First-principles data

Within HSE06@PBE, magnesium indium aluminum oxide (Mg2InAl3O8) in Cm is found to have a calculated band gap Eg of 4.7 eV.

TiO2(B) in C2/m (-2% uniaxial strain along [010]) was studied in DFT-PBE, where its maximum distance from Ti to its first-shell neighbors equals 2.188 Å and its average lateral strain equals 0.664 %.

zirconium molybdenum titanium oxide (ZrMoTi2O8) in C222 was studied in DFT-PBE, where its net magnetic moment μ equals 0.2 μ_B/atom.

CdZn3S2Te2 in Cmm2 (-2% biaxial strain in the (010) plane) was studied in PBE+D3, where its strain-induced change in total energy equals 5.604 meV/atom and its average in-plane stress (σxx + σyy)/2 (tensile > 0) equals -1.735 GPa.

Within DFT-r2SCAN, ZnFeO2 in P4/mmm (on the lattice of CdFeO2) is found to have an electronic DOS in a window of about ±0.2 eV centered on the Fermi energy of 0.373 states/eV per atom, a ⟨vF⟩ of 3.872 10⁵ m/s, a degree of spin polarisation around EF of -54.68 % and a largest atomic spin magnetic moment of 3.473 Bohr magnetons.

the Pt-Ni-Cu compound PtNi2Cu in P-6m2 was studied in WC, where its electronic DOS in a window of about ±0.2 eV centered on the Fermi energy equals 1.456 states/eV per atom, its ⟨vF⟩ equals 2.429 10⁵ m/s, its degree of spin polarisation around EF equals -68.00 % and its largest atomic spin magnetic moment equals 0.603 Bohr magnetons.

Within DFT-PBE, Zr2PtNiGe2 in P-4m2 is found to have a hole eff. mass (directional harmonic avg.) of 0.478 m_0.

Within PET-MAD-S 1.6 (machine-learned potential), W8SiCN6 in Fmm2 (-3% uniaxial strain along [100]) is found to have an atomic volume of 11 A^3/atom.

sodium magnesium arsenide (NaMgAs) in P4/nmm (at 0.5 GPa) was studied in HSE06@PBE, where its calculated band gap Eg equals 1.8 eV.

Within DFT (LDA), 1:2 ordered perovskite Ba3MgNb2O9 (-3.6% uniaxial strain along [0001], other dimensions held) is found to have a hole eff. mass (directional harmonic avg.) of 1.238 m_0.

Within DFT-HSE06, tungsten sulfide (WS3) in P6/mmm is found to have a calculated band gap Eg of 0.0 eV.

Within PBE+D3(BJ), ordered Ge0.5Si0.5N in R3m is found to have an atomic volume of 13 A^3/atom.

TiPI in P3m1 (at 1 GPa) was studied in r2SCAN+rVV10, where its calculated lowest direct bandgap equals 0.998 eV.

Within DFT-PBEsol, the Li-Co-Sn compound LiCo2Sn in Fm-3m is found to have a lowest optical phonon frequency at Γ (imaginary shown as negative) of 200.0 cm⁻¹.

Within DFT-r2SCAN, potassium cobalt zirconium fluoride (KCoZrF7) in Cmcm is found to have a calculated gap between occupied and unoccupied bands at the sampled k-points (may overestimate the band gap, reported as 0 below 0.1 eV) of 1.71 eV.

Within PBE+D3(BJ), In2Ga2Se3Te in P3m1 (-1.5% biaxial strain in the (0001) plane) is found to have a cell length a of 3.908 Å, a lattice parameter c of 16.63 Å, a theoretical density of 5.538 g/cm^3, a mean nearest-neighbor separation of 2.590 Å, a smallest first-neighbour distance of gallium of 2.521 Å and a maximum distance from Ga to its first-shell neighbors of 2.617 Å.

anatase HfO2 in I41/amd was studied in PET-MAD-S 1.6 (machine-learned potential), where its atomic volume equals 14 A^3/atom. Experimentally, HfO2 (P21/c) has a volume of 11.53 Å³/atom (diffraction).

B2AlP2As in P3m1 (+1.2% uniaxial strain along [0001]) was studied in PBE0, where its calculated lowest direct bandgap equals 3.092 eV.

cubic perovskite SrRuO3 was studied in DFT-PBEsol, where its cell length a equals 3.910 Å, its theoretical density equals 6.572 g/cm^3, its mean nearest-neighbor separation equals 2.117 Å, its smallest first-neighbour distance of oxygen equals 1.955 Å and its maximum distance from O to its first-shell neighbors equals 1.955 Å. When SrRuO3 (orthorhombic, Pnma) is measured, the density is 6.484 g/cm³.

Within PET-OMat-S (machine-learned potential), Ge2BiSbS5 in Cm is found to have an atomic volume of 25 A^3/atom.

Mg2CdZn2O5 in R3m (+3% uniaxial strain along [0001]) was studied in PET-OMAD-S (machine-learned potential), where its atomic volume equals 13 A^3/atom.

Within PET-OMat-S (machine-learned potential), Nb3VB4 in Pm is found to have an atomic volume of 11 A^3/atom.

Within PET-MAD-S 1.6 (machine-learned potential), Ge5Si7 in Cm is found to have a lowest optical phonon frequency at Γ (imaginary shown as negative) of 69.81 cm⁻¹.

tantalum vanadium nitride (TaV4N5) in R-3m (at 8 GPa) was studied in PET-OMat-S (machine-learned potential), where its atomic volume equals 9 A^3/atom.

Within B3LYP, ZnSc2O4 in Fd-3m (-2% biaxial strain in the (001) plane) is found to have a calculated band gap Eg of 5.2 eV.

cadmium zinc oxide (Cd5ZnO6) in P-3m1 (at 5 GPa) was studied in DFT-r2SCAN, where its volume change equals -2.993 %.

Within SevenNet-l3i5+D3(BJ) (machine-learned potential), In8Te3Se3S2 in Pm is found to have an atomic volume of 31 A^3/atom.

Within PBE+D3(BJ), Sb2STe2 in P3m1 (-3.6% biaxial strain in the (0001) plane, other dimensions held) (remark: doubtful) is found to have a strain-induced change in total energy of 27.80 meV/atom.

Within DFT-PBE, MgCo6Ge3Si3 in P-6m2 (+2.4% biaxial strain in the (0001) plane, other dimensions held) is found to have an electronic DOS in a window of about ±0.4 eV centered on the Fermi energy of 0.564 states/eV per atom and an average in-plane stress (σxx + σyy)/2 (tensile > 0) of 8.355 GPa.

Within MACE-MPA-0 (machine-learned potential), magnesium zinc lead antimonide (MgZnPb2Sb4) in I-4 is found to have a bulk modulus of 41 GPa.

AsBiO4 in Cmcm was studied in DFT-HSE06, where its calculated lowest direct bandgap equals 3.326 eV.

Within DFT (LDA), In3ClBr2 in P-6m2 (remark: doubtful) is found to have an electron band mass of 0.38 m_0.